ZrTa2Nb3N6 (space group Cm), +1.5% uniaxial strain along [001] by DFT-PBEsol -> mean atomic volume 11 Å3/atom
Ruddlesden-Popper strontium orthostannate (space group I4/mmm, no. 139), (110) plane strained biaxially by -1.6% by DFT-PBEsol -> E_strain 5.982 meV/atom, average in-plane normal stress (+ tensile, − compressive) -3.954 GPa
Ga2AlInO6 (space group Cm, no. 8), [100] axis strained uniaxially by +2.4% by SevenNet-l3i5 (machine-learned potential) -> E_strain 9.643 meV/atom, longitudinal stress in uniaxial tension (+) or compression (−) 1.548 GPa
Ga2TeSe (space group P3m1) by PBE0@PBE -> theoretical min. direct gap 1.789 eV [experiment: GaTe0.5Se0.5 (alloy, monoclinic, C2/m): band gap 1.8 eV (nanostructure, photoluminescence)]
quartz-type germanium dioxide by DFT-PBE -> mass per unit volume 4.031 g cm⁻³, mean nearest-neighbour (NN) spacing 1.766 angstrom, a-axis lattice constant 5.089 angstrom, unit-cell edge length c 5.766 angstrom, ⟨d_NN⟩ (Ge site, 4-fold coordination) 1.768 angstrom [experiment: density 4.228 g/cm³ (hexagonal, α-quartz type), a = 4.987, c = 5.652 Å (alpha-quartz type, 300 K, diffraction)]
Nb4AsP3 (space group C2, no. 5), (010) plane strained biaxially by +2.25% by DFT-PBEsol (remark: doubtful) -> average DOS within approximately ±0.2 eV of the Fermi level 0.129 states/eV per atom
CoPt3Ge4 (space group Pm), +2.25% biaxial strain in the (001) plane by DFT-PBEsol (remark: doubtful: the average over energy may be far from the value at the Fermi level itself, and can even change the other way) -> average DOS within approximately ±0.2 eV of the Fermi level 0.367 states/eV per atom
BAs (boron arsenide), atomically thin sheet by DFT (r2SCAN) -> ionisation energy 5.1 eV